CSSb2 (space group P63/mmc)
functional: LAK
remark: doubtful: it includes the strain energy of another functional's geometry
ΔE_f: 1.0 eV per atom

Al2B4N5P (space group P3m1)
functional: LDA
remark: doubtful: it includes the strain energy of another functional's geometry
ΔE_f: -0.6 eV per atom

GeHfO8Si2 (space group I-4m2)
functional: r²SCAN
remark: doubtful: it includes the strain energy of another functional's geometry
ΔE_f: -2.7 eV per atom

ordered Zr0.5Ti0.5O2 (space group I-4m2)
functional: MACE-MPA-0 (machine-learned potential)
ΔE_f: -3.3 eV per atom
measured: ZrTiO4 (alloy, Pbcn): formation enthalpy = -2024 kJ/mol (298.15 K, oxide-melt solution calorimetry)